First-principles data

With HSE06, we obtain for Tl2Fr2I3Br [#6] (+1% uniaxial strain along [001]) a lattice constant a of 9.032 Å, a lattice constant b of 5.226 Å, a lattice constant c of 9.230 Å, a density of 5.312 g/cm³, a mean distance to the nearest neighbour of 3.601 Å and a shortest distance from Tl to its first shell of neighbours of 3.521 Å.
With r2SCAN+rVV10, we obtain for NiO2F2 [#2] (-2.4% uniaxial strain along [010]) a lattice constant a of 4.727 Å, a lattice constant b of 4.767 Å, a lattice constant c of 5.306 Å, a density of 4.017 g/cm³, a mean distance to the nearest neighbour of 1.599 Å and a shortest distance from F to its first shell of neighbours of 1.812 Å.
With r²SCAN, we obtain for niobia (Nb2O5) [#12] (+1% uniaxial strain along [001]) a lattice constant a of 8.372 Å, a lattice constant b of 6.763 Å, a lattice constant c of 5.540 Å, a density of 3.606 g/cm³, a mean distance to the nearest neighbour of 1.852 Å and a shortest distance from Nb to its first shell of neighbours of 1.815 Å. Experiment gives unstrained Nb2O5 (monoclinic) a density of 4.6 g/cm³.
With r²SCAN, we obtain for La2PdCuGe2 (lanthanum palladium copper germanide) [#187] (at 3 GPa) a lattice constant a of 4.277 Å, a lattice constant c of 8.310 Å, a density of 7.479 g/cm³, a mean distance to the nearest neighbour of 2.722 Å, a shortest distance from Pd to its first shell of neighbours of 2.470 Å and a longest distance from Pd to its first shell of neighbours of 2.470 Å.
Calculations on Ga2SbS4 [#87] with r²SCAN yield a lattice constant a of 7.410 Å, a lattice constant c of 6.092 Å, a density of 3.867 g/cm³, a mean distance to the nearest neighbour of 2.363 Å, a shortest distance from S to its first shell of neighbours of 2.296 Å and a longest distance from S to its first shell of neighbours of 2.296 Å.
With HSE06, we obtain for Na2AcYS4 (sodium actinium yttrium sulfide) [#10] (at 4.5 GPa) a lattice constant a of 6.767 Å, a lattice constant b of 4.075 Å, a lattice constant c of 7.093 Å, a density of 4.440 g/cm³, a mean distance to the nearest neighbour of 2.787 Å and a shortest distance from Y to its first shell of neighbours of 2.723 Å.
Calculations on In2PSb [#160] (at 6 GPa) with r²SCAN yield a lattice constant a of 4.263 Å, a lattice constant c of 21.07 Å, a density of 5.742 g/cm³, a mean distance to the nearest neighbour of 2.558 Å, a shortest distance from Sb to its first shell of neighbours of 2.691 Å and a longest distance from Sb to its first shell of neighbours of 2.742 Å.
With r²SCAN, we obtain for NiAs-type barium monoxide [#194] (-2.4% uniaxial strain along [1-100]) a lattice constant a of 3.732 Å, a lattice constant c of 6.630 Å, a density of 6.249 g/cm³, a mean distance to the nearest neighbour of 2.703 Å, a shortest distance from Ba to its first shell of neighbours of 2.703 Å and a longest distance from Ba to its first shell of neighbours of 2.751 Å. In the lab, unstrained BaO (cubic, Fm-3m) shows a density of 5.992 g/cm³ (single crystal, 298 K).
With r²SCAN, we obtain for YScV2O8 (yttrium scandium vanadium oxide) [#82] (+1.5% biaxial strain in the (001) plane) a lattice constant a of 5.016 Å, a lattice constant c of 10.76 Å, a density of 4.461 g/cm³, a mean distance to the nearest neighbour of 1.826 Å, a shortest distance from Sc to its first shell of neighbours of 2.272 Å and a longest distance from Sc to its first shell of neighbours of 2.276 Å.
With r²SCAN, we obtain for intermetallic Sr2Sn [#225] (at 2 GPa) a lattice constant a of 7.839 Å, a density of 4.053 g/cm³, a mean distance to the nearest neighbour of 3.394 Å, a shortest distance from Sr to its first shell of neighbours of 3.394 Å, a longest distance from Sr to its first shell of neighbours of 3.394 Å and a change in volume of -6.294 %. In the lab, Sr2Sn (NiSiTi type, Pnma) at ambient pressure shows a density of 4.29 g/cm³ (X-ray diffraction).
Calculations on In8P4As3Sb [P3m1] with r²SCAN yield a lattice constant a of 4.276 Å, a lattice constant c of 28.19 Å, a density of 5.167 g/cm³ and a mean distance to the nearest neighbour of 2.599 Å.
With HSE06+D3, we obtain for CdI2-type silicon(IV) sulfide a lattice constant a of 3.257 Å, a lattice constant c of 5.974 Å, a density of 2.790 g/cm³, a mean distance to the nearest neighbour of 2.288 Å and a mean distance from S to its 3 nearest neighbours of 2.288 Å. Measurements on SiS2 (Ibam) find a density of 2020 kg/m³ (298 K).
With PBEsol, we obtain for ScInGa2N4 (scandium indium gallium nitride) [#166] (-2.4% biaxial strain in the (0001) plane) a lattice constant a of 3.046 Å, a lattice constant c of 30.57 Å, a density of 7.204 g/cm³, a mean distance to the nearest neighbour of 2.146 Å, a shortest distance from Sc to its first shell of neighbours of 2.181 Å and a longest distance from Sc to its first shell of neighbours of 2.181 Å.
Calculations on Pt2VSe4Te2 [#12] with r2SCAN+rVV10 yield a lattice constant a of 6.670 Å, a lattice constant b of 11.16 Å, a lattice constant c of 5.503 Å, a density of 8.217 g/cm³, a mean distance to the nearest neighbour of 2.562 Å and a β of the conventional cell of 93.04 °.
Calculations on CdSbP [C2] with HSE06 yield a lattice constant a of 4.771 Å, a lattice constant b of 11.59 Å, a lattice constant c of 6.266 Å, a density of 5.451 g/cm³, a mean distance to the nearest neighbour of 2.464 Å and a β of the conventional cell of 111.1 °.
Calculations on Ba3CaSe4 [P4/mmm] (-4.5% uniaxial strain along [110]) with r²SCAN yield a lattice constant a of 4.525 Å, a lattice constant c of 13.03 Å, a density of 4.787 g/cm³, a mean distance to the nearest neighbour of 3.099 Å, a shortest distance from Ba to its first shell of neighbours of 3.114 Å and a longest distance from Ba to its first shell of neighbours of 3.441 Å.
With PBEsol, we obtain for Zn2Pb3S2Te3 [#8] a lattice constant a of 16.68 Å, a lattice constant b of 4.089 Å, a lattice constant c of 10.73 Å, a density of 6.735 g/cm³, a mean distance to the nearest neighbour of 2.627 Å and a β of the conventional cell of 126.0 °.
Calculations on Ni3In2Se2 [R-3m] (-0.75% biaxial strain in the (11-20) plane) with r²SCAN yield a lattice constant a of 5.397 Å, a lattice constant c of 14.05 Å, a density of 7.863 g/cm³, a mean distance to the nearest neighbour of 2.403 Å, a shortest distance from Ni to its first shell of neighbours of 2.261 Å and a longest distance from Ni to its first shell of neighbours of 2.265 Å. Experimentally, unstrained Ni3In2Se2 (R-3m) has a = 5.416, c = 14.202 Å (powder X-ray diffraction).
With r²SCAN, we obtain for TaGe2 [Fddd] a lattice constant a of 4.968 Å, a lattice constant b of 8.812 Å, a lattice constant c of 8.874 Å, a density of 11.15 g/cm³ and a mean distance to the nearest neighbour of 2.612 Å. Measurements on TaGe2 (CrSi2 type, P6222) find a density of 11.392 g/cm³ (X-ray density).
Calculations on iron diboride (FeB2) [#62] (at 20 GPa) with r²SCAN yield a lattice constant a of 4.699 Å, a lattice constant b of 4.704 Å, a lattice constant c of 3.637 Å, a density of 6.399 g/cm³, a mean distance to the nearest neighbour of 1.802 Å and a shortest distance from B to its first shell of neighbours of 1.710 Å.
With r²SCAN, we obtain for 2H-YCuO2 [P63/mmc] (+0.5% biaxial strain in the (0001) plane) a lattice constant a of 3.551 Å, a lattice constant c of 11.29 Å, a density of 4.968 g/cm³, a mean distance to the nearest neighbour of 1.927 Å, a shortest distance from O to its first shell of neighbours of 1.807 Å and a longest distance from O to its first shell of neighbours of 1.807 Å. Experiment gives unstrained YCuO2 (P63/mmc) a = 3.522, c = 11.42 Å (powder).
With r²SCAN, we obtain for ZrTa2Nb3 [P4/mmm] a lattice constant a of 3.335 Å, a lattice constant c of 10.15 Å, a density of 10.76 g/cm³ and a mean distance to the nearest neighbour of 2.863 Å.
With r²SCAN, we obtain for phenacite-type germanium(IV) nitride a lattice constant a of 8.044 Å, a lattice constant c of 3.080 Å, a density of 5.271 g/cm³ and a mean distance to the nearest neighbour of 1.834 Å. When Ge3N4 (P63/m) is measured, a = 8.032, c = 3.078 Å (β). When Ge3N4 (hexagonal) is measured, the density is 5.25 g/cm³ (powder, 298 K).
With r2SCAN+rVV10, we obtain for Zr3SSeTe4 [#156] (+1% biaxial strain in the (0001) plane) a lattice constant a of 3.937 Å, a lattice constant c of 19.54 Å, a density of 5.667 g/cm³, a mean distance to the nearest neighbour of 2.789 Å, a shortest distance from S to its first shell of neighbours of 2.584 Å and a longest distance from S to its first shell of neighbours of 2.584 Å.
Calculations on Cd2Zn2S3Te [R3m] with r²SCAN yield a lattice constant a of 4.075 Å, a lattice constant c of 40.85 Å, a density of 4.912 g/cm³ and a mean distance to the nearest neighbour of 2.441 Å.
With r²SCAN, we obtain for hafnium germanate (HfGeO4) [#65] (at 5 GPa) a lattice constant a of 6.440 Å, a lattice constant b of 6.572 Å, a lattice constant c of 3.029 Å, a density of 8.162 g/cm³, a mean distance to the nearest neighbour of 1.918 Å and a shortest distance from Ge to its first shell of neighbours of 1.865 Å.
Calculations on Mg4Zn3O7 [I4/mmm] with r²SCAN yield a lattice constant a of 2.990 Å, a lattice constant c of 29.69 Å, a density of 5.071 g/cm³ and a mean distance to the nearest neighbour of 2.098 Å.
Calculations on LiCd2AlSe4 (lithium cadmium aluminum selenide) [#82] (at 2 GPa) with r²SCAN yield a lattice constant a of 5.819 Å, a lattice constant c of 11.66 Å, a density of 4.832 g/cm³ and a mean distance to the nearest neighbour of 2.453 Å.
With r²SCAN, we obtain for Al2PdIr2FeTi2 [#115] (+2% biaxial strain in the (001) plane) a lattice constant a of 4.299 Å, a lattice constant c of 6.075 Å, a density of 10.30 g/cm³, a mean distance to the nearest neighbour of 2.610 Å, a shortest distance from Ti to its first shell of neighbours of 2.589 Å and a longest distance from Ti to its first shell of neighbours of 3.137 Å.
Calculations on W3S8O [#65] with r²SCAN yield a lattice constant a of 9.103 Å, a lattice constant b of 15.69 Å, a lattice constant c of 4.422 Å, a density of 4.334 g/cm³, a mean distance to the nearest neighbour of 2.270 Å and a shortest distance from O to its first shell of neighbours of 2.211 Å.
With r2SCAN+D3(BJ), we obtain for HfSnS4 [Cm] a lattice constant a of 6.312 Å, a lattice constant b of 3.645 Å, a lattice constant c of 11.91 Å, a density of 5.158 g/cm³, a mean distance to the nearest neighbour of 2.554 Å and a mean distance from Hf to its 6 nearest neighbours of 2.544 Å.
Calculations on Bi12SnO20 (bismuth tin oxide) [#197] with r²SCAN yield a lattice constant a of 10.26 Å, a density of 9.060 g/cm³, a mean distance to the nearest neighbour of 2.077 Å, a shortest distance from O to its first shell of neighbours of 1.965 Å and a longest distance from O to its first shell of neighbours of 2.234 Å.